Computed values

Within revTPSS, hawleyite (CdS) is found to have a lattice parameter along the a axis of 5.898 angstrom. When it is measured, a = 5.8 Å (sphalerite).
wurtzite CdSe was studied in r²SCAN, where its lattice parameter along the a axis equals 4.342 angstrom and its c lattice constant equals 7.076 angstrom. In the lab, it shows a = 6.05 Å.
Cu3SbSe3 (Pnma) was studied in r2SCAN-L, where its lattice parameter along the a axis equals 8.033 angstrom, its cell parameter along the b axis equals 10.541 angstrom and its c lattice constant equals 6.988 angstrom. In the lab, it shows a = 7.987, b = 10.614, c = 6.837 Å (diffraction, on the paper's own axes).
scheelite-type BaMoO4 was studied in r2SCAN+D3, where its lattice parameter along the a axis equals 5.595 angstrom and its c lattice constant equals 12.689 angstrom. In experiments on it, a = 5.58, c = 12.82 Å (scheelite, synchrotron powder X-ray diffraction).
monoclinic CeMoO4Cl (Pc) was studied in rev-vdW-DF2, where its lattice parameter along the a axis equals 9.635 angstrom, its cell parameter along the b axis equals 5.866 angstrom, its c lattice constant equals 7.583 angstrom and its lattice angle β equals 90.13 °.
Within rVV10, orthorhombic perovskite NaMnF3 is found to have a lattice parameter along the a axis of 5.777 angstrom, a cell parameter along the b axis of 8.008 angstrom and a c lattice constant of 5.533 angstrom. Experiment gives it a = 5.747, b = 8.004, c = 5.548 Å (diffraction, on the paper's own axes).
monoclinic CsCdInTe3 (C2/c) was studied in vdW-DF3-opt2, where its lattice parameter along the a axis equals 12.592 angstrom, its cell parameter along the b axis equals 12.594 angstrom, its c lattice constant equals 24.530 angstrom and its lattice angle β equals 97.41 °.
rock-salt BaO (Fm-3m) was studied in RPBE, where its lattice parameter along the a axis equals 5.641 angstrom. Measurements on BaO (Fm-3m) find a = 5.52 Å (sodium chloride structure, 298 K).
Within vdW-DF2, EuCd2P2 (P-3m1) is found to have a lattice parameter along the a axis of 4.495 angstrom and a c lattice constant of 7.349 angstrom. When it is measured, a = 4.325, c = 7.177 Å (trigonal CaAl2Si2-type, 298 K, XRD).
Within AM05, monoclinic Tl2Hg3Se4 (C2/c) is found to have a lattice parameter along the a axis of 12.210 angstrom, a cell parameter along the b axis of 6.905 angstrom, a c lattice constant of 13.604 angstrom and a lattice angle β of 115.40 °.
δ-TaN (Fm-3m) was studied in RPBE, where its lattice parameter along the a axis equals 4.438 angstrom. Experiment gives it a = 4.336 Å (δ, fcc).
monoclinic Rb2Zn3(SeO3)4 (P21/c) was studied in r2SCAN+rVV10, where its lattice parameter along the a axis equals 14.052 angstrom, its cell parameter along the b axis equals 6.951 angstrom, its c lattice constant equals 14.551 angstrom and its lattice angle β equals 94.16 °.
Within GGA-PBE, inverse spinel CoGa2O4 (Imma) is found to have a lattice parameter along the a axis of 5.838 angstrom, a cell parameter along the b axis of 6.007 angstrom and a c lattice constant of 8.482 angstrom.
monoclinic Nd2Ti2O7 (P21) was studied in HSEsol, where its lattice parameter along the a axis equals 7.600 angstrom, its cell parameter along the b axis equals 5.427 angstrom, its c lattice constant equals 12.961 angstrom and its lattice angle β equals 98.50 °. Experimentally, it has a = 7.675, b = 5.466, c = 13.005 Å (monoclinic layered perovskite, ceramic, X-ray diffraction, on the paper's own axes).
Within rev-vdW-DF2, LBO (LiB3O5) is found to have a lattice parameter along the a axis of 8.387 angstrom, a cell parameter along the b axis of 7.373 angstrom and a c lattice constant of 5.220 angstrom. Experiment gives it a = 8.46, b = 7.381, c = 5.17 Å (248 K, diffraction, on the paper's own axes).
Within MS2, monoclinic Li2In2SiSe6 (Cc) is found to have a lattice parameter along the a axis of 12.710 angstrom, a cell parameter along the b axis of 7.424 angstrom, a c lattice constant of 12.636 angstrom and a lattice angle β of 109.68 °. In experiments on Li2In2SiSe6 (Cc), a = 12.621, b = 7.379, c = 12.58 Å (single crystal, 296 K, single-crystal diffraction, on the paper's own axes).
Within r2SCAN0, C15 ZrMo2 (Fd-3m) is found to have a lattice parameter along the a axis of 7.560 angstrom. When it is measured, a = 7.6 Å (C15).
monoclinic TiCl4 (P21/c) was studied in GGA-PBE (remark: it relaxed far from the starting structure), where its lattice parameter along the a axis equals 10.992 angstrom, its cell parameter along the b axis equals 7.124 angstrom, its c lattice constant equals 10.980 angstrom and its lattice angle β equals 103.53 °.
monoclinic OsGe2 (C2/m) was studied in HSE06+D3, where its lattice parameter along the a axis equals 8.905 angstrom, its cell parameter along the b axis equals 3.037 angstrom, its c lattice constant equals 7.605 angstrom and its lattice angle β equals 119.21 °.
Within r²SCAN, ReO3-type ScF3 is found to have a lattice parameter along the a axis of 4.030 angstrom. When it is measured, a = 4.01 Å (cubic, A-site-vacant perovskite).
Ga2SnGeS6 (Fdd2) was studied in LDA, where its lattice parameter along the a axis equals 7.095 angstrom, its cell parameter along the b axis equals 44.026 angstrom and its c lattice constant equals 11.434 angstrom. In experiments on it, a = 7.229, b = 45.366, c = 11.607 Å (298 K, diffraction, on the paper's own axes).
Within revPBE, marcasite-type OsP2 (Pnnm) is found to have a lattice parameter along the a axis of 5.142 angstrom, a cell parameter along the b axis of 5.950 angstrom and a c lattice constant of 2.958 angstrom. When it is measured, a = 5.101, b = 5.902, c = 2.918 Å (on the paper's own axes).
β-Cs2SO4 was studied in GGA-PBEsol, where its lattice parameter along the a axis equals 8.241 angstrom, its cell parameter along the b axis equals 6.202 angstrom and its c lattice constant equals 10.878 angstrom. In experiments on it, a = 8.239, b = 6.256, c = 10.937 Å (diffraction, on the paper's own axes).
Within vdW-DF3-opt2, rutile-type OsO2 is found to have a lattice parameter along the a axis of 4.476 angstrom and a c lattice constant of 3.207 angstrom. In the lab, it shows a = 4.51, c = 3.19 Å (tetragonal).
antifluorite Rb2O was studied in HSE, where its lattice parameter along the a axis equals 6.773 angstrom. When Rb2O (Fm-3m) is measured, a = 6.742 Å (cubic).
Cs3Nb2AsSe11 (Cc) was studied in rev-vdW-DF2, where its lattice parameter along the a axis equals 15.214 angstrom, its cell parameter along the b axis equals 13.792 angstrom, its c lattice constant equals 10.188 angstrom and its lattice angle β equals 97.89 °.
tetragonal PbTiO3 (P4mm) was studied in vdW-DF-cx, where its lattice parameter along the a axis equals 3.895 angstrom and its c lattice constant equals 4.119 angstrom. In experiments on PbTiO3 (P4mm), a = 3.899, c = 4.153 Å (tetragonal perovskite, 298 K).
Within rVV10, Ti2GaN MAX phase is found to have a lattice parameter along the a axis of 3.028 angstrom and a c lattice constant of 13.376 angstrom. In the lab, it shows a = 3.004 Å (hexagonal).
Within r2SCAN+D4, K2Si2O5 (Cc) is found to have a lattice parameter along the a axis of 16.293 angstrom, a cell parameter along the b axis of 11.234 angstrom, a c lattice constant of 9.905 angstrom and a lattice angle β of 115.96 °.
Within GGA-PBE, InVO4 (Cmcm) is found to have a lattice parameter along the a axis of 5.791 angstrom, a cell parameter along the b axis of 8.697 angstrom and a c lattice constant of 6.738 angstrom. Experiment gives it a = 5.765, b = 8.542, c = 6.592 Å (diffraction, on the paper's own axes).
Within MS2, olivine-type Mg2GeSe4 is found to have a lattice parameter along the a axis of 13.461 angstrom, a cell parameter along the b axis of 7.825 angstrom and a c lattice constant of 6.318 angstrom.
Within revPBE, GdPd (Cmcm) is found to have a lattice parameter along the a axis of 3.835 angstrom, a cell parameter along the b axis of 10.818 angstrom and a c lattice constant of 4.596 angstrom. In the lab, it shows a = 3.736, b = 10.55, c = 4.548 Å (diffraction, on the paper's own axes).